With PBEsol, we obtain for In3Ag in I4/mmm ((001)-plane biaxial strain: -2%) a calculated VBM–CBM gap of 0.0 eV.

Calculations on ordered Zr0.5Ti0.5Pb in Pmma (uniaxial [100] strain of +1%) with LAK yield a calculated VBM–CBM gap of 0.0 eV.

With PBE0@PBE, we obtain for InGa2Al3N6 in P3m1 (-1% uniaxial strain along [0001]) a calculated VBM–CBM gap of 3.1 eV.

Calculations on WHfLi2O6 in R3 with HSE06@PBE yield a calculated VBM–CBM gap of 4.9 eV.

With optB88-vdW, we obtain for W2Mo2S3Se5 in Cm (+1% biaxial strain in the (100) plane) a calculated VBM–CBM gap of 0.8 eV.

With LDA, we obtain for ZnSc2O4 in Fd-3m a calculated VBM–CBM gap of 2.8 eV.

As measured, Al2GaN3 (alloy, P63mc) has a band gap of 4.87 eV (film, optical transmittance and reflectance). With PBE, we obtain for Al2GaN3 in Cm (uniaxial [100] strain of +1%) a calculated VBM–CBM gap of 3.1 eV.

Calculations on Co2ZnGe in Fm-3m (at 8 GPa) with PBEsol yield a calculated VBM–CBM gap of 0.0 eV.

When RhSe2 (phase not stated) is measured, the optical gap is 0.6 eV (298 K). Calculations on RhSe2 in P63/mmc with optB86b-vdW yield a calculated VBM–CBM gap of 0.0 eV.

In the lab, BaZr0.5Sn0.5O3 (alloy, Pm-3m) shows a band gap of 4.2 eV (UV-vis diffuse reflectance at room temperature). Calculations on Ba2ZrSnO6 in Fm-3m with PBE0@PBE yield a calculated VBM–CBM gap of 6.7 eV.

In experiments on ZnTe (F-43m), the band gap is 2.25 eV (cubic, 300 K). Calculations on sphalerite ZnTe with r2SCAN yield a calculated VBM–CBM gap of 1.8 eV.

With PBE0@PBE, we obtain for Sn2Ge2SeTe3 in Pm a calculated VBM–CBM gap of 1.3 eV.